Simulation summary

| Crystal | Space group | lab value | Method | Cell volume per atom [Å³ per atom] |
|---|---|---|---|---|
| KAu2 | P6/mmm | KAu2 (P63/mmc): volume = 22.34 Å³/atom (diffraction) | DFT-r2SCAN | 27.9 |